Computed values

Task: estimate the DFT-LDA result for Pd2Li (space group Fd-3m).
Answer: bulk modulus B 125 GPa

Q: What does SG4 give for iron diboride (FeB2) (space group Pmmn)?
A: The mean atomic volume is 7.5 Å³ per atom.
In experiments on FeB2 (P6/mmm), the volume is 8.12 Å³/atom (diffraction).